Benchmark for Ce2(CN2)NCl (Cmmm)

Volume
- expt.: 17.88 Å³/atom (293 K, diffraction)
- calculated, r2SCAN: 17.51 Å³/atom